Calculated properties

| crystal | space group | expt. | functional | formation energy [eV/atom] |
|---|---|---|---|---|
| manganese metagermanate ilmenite | - | - | r2SCAN+U | -2.00 |
| lithium cobalt dioxide | Fd-3m, no. 227 | LiCoO2 (R-3m): formation enthalpy -678.1 kJ/mol (powder, 298 K, high-temperature oxide melt drop solution calorimetry) | r2SCAN+rVV10 | -1.79 |
| BaSrBiTaO6 | Pc | - | DFT-HSE06 | -2.57 |
| N2 Na1 Sb1 | R-3m, no. 166 | - | DFT-r2SCAN | 0.01 |
| Li2 Lu1 O4 Y1 | P4/mmm, no. 123 | - | DFT-r2SCAN | -2.92 |
| Hf8 O32 Si7 Ti1 | I-42m, no. 121 | - | r2SCAN+rVV10 | -3.50 |
| As2 Li1 Sn2 | R-3m, no. 166 | - | DFT-r2SCAN | -0.29 |
| Br10 Pd1 Y6 | P-1, no. 2 | - | r2SCAN+rVV10 | -1.81 |